First-principles data

At the PBE0@PBE level, In$_{2}$O$_{3}$ [P3$_{1}$21] shows a theoretical band gap E$_{g}$ of 2.10 eV. As measured, In2O3 (cubic bixbyite, Ia-3) has a band gap of 2.9 eV.